Computed values

Task: estimate the DFT-PBE result for the neutral point defect V(Si) (4-fold site) in Ge3Si3N8 (space group R-3m, No. 166) (28-atom cell) (remark: doubtful).
Answer: net spin moment of the cell 0.198 μB and largest spin moment on one atom 0.055 μB

Q: What does DFT-PBEsol give for a (11-20) slab of NiZnInBi (space group P3m1, No. 156) (6.4 Å film)?
A: The work function is 4.44 eV.

Q: What does PET-OMat-S (machine-learned potential) give for a (001) slab of pyrite-type nickel disulfide (space group Pa-3, No. 205) (11.0 Å film)?
A: The surface energy is 0.23 J/m².

Q: What does r2SCAN+D3(BJ)-ATM give for In4GaP5 (space group R3m)?
A: The calculated band gap is 0.92 eV.
In the lab, Ga0.2In0.8P (alloy, F-43m) shows a band gap of 1.54 eV (single crystal, 300 K, direct, absorption).

Q: What does revPBE+D3(BJ) give for CuPt-ordered GaAlAs2 (space group R3m, No. 160) (remark: doubtful: it includes the strain energy of another functional's geometry)?
A: The formation energy is -0.32 eV per atom.

Q: What does DFT-PBEsol give for a (110) slab of CoNiSi (space group F-43m, No. 216) (7.6 Å film)?
A: The magnetic moment is 0.28 μB per atom.

Task: estimate the DFT-PBE result for a (0001) slab of Mn3Ge (space group P6_3/mmc, No. 194) (6.3 Å film).
Answer: mean distance to the nearest neighbour 2.509 Å, distance between the film's outermost nuclei 4.523 Å and shortest distance between two atoms 2.481 Å

Q: What does rSCAN give for the point defect Hg(Al) (site 2 of 2) in GaAlP2 (space group R3m, No. 160) (1 in 8) (remark: doubtful: the moment doesn't fit the electron count, so bands are partly filled on this k-mesh)?
A: The net spin moment of the cell is 0.556 μB and the largest spin moment on one atom is 0.061 μB.

Q: What does DFT (r2SCAN) give for the neutral point defect V(N) in Ta4CN (space group P-3m1, No. 164) (24-atom cell, from the pure elements) (remark: doubtful: it includes the strain energy of another functional's geometry)?
A: The formation energy is 3.24 eV.

Q: What does r2SCAN+rVV10 give for a thin film exposing the (100) face of CoAl6 (about 9 Å thick ({310} on the underlying cubic axes), with Ru for the outermost Al) (remark: doubtful)?
A: The density of states within about 0.2 eV of the Fermi level is 0.404 states/eV per atom.

Task: estimate the PET-MAD-S 1.6+D3(BJ) (machine-learned potential) result for the point defect Al(Y) in Y2ScGaN4 (space group R-3m, No. 166) (1 in 8).
Answer: substitution energy 1.86 eV

Task: estimate the GLLB-SC result for HfZrSe4 (space group C2/m, No. 12).
Answer: hole mass (harmonic mean over directions) 0.414 m_e

Task: estimate the rSCAN result for ZrNbSn4S6Se6 (space group P3m1) (remark: doubtful: it includes the strain energy of another functional's geometry).
Answer: formation energy -0.71 eV per atom

Q: What does PBE0@PBE give for an atomically thin sheet of Sn2BiSb3Te8 (space group Pm, No. 6) (1 layer)?
A: The calculated band gap is 1.38 eV.

Q: What does PET-MAD-S 1.6 (machine-learned potential) give for ZrTi2SnS8 (space group Pm, No. 6) (remark: doubtful: it includes the strain energy of another functional's geometry)?
A: The formation energy is -1.31 eV per atom.

Task: estimate the PET-OMat-S (machine-learned potential) result for zinc-blende BP (space group F-43m).
Answer: volume 11.7 Å³ per atom
As measured, it has a volume of 11.77 Å³/atom (diffraction).